HSE06+D3 predicts that In4Ba5Te4S7 in Imm2, #44 has an average volume per atom of 30 Å3/atom. In experiments on In4Ba5Te4S7 (Imm2), the volume is 31.43 Å³/atom (293 K, diffraction).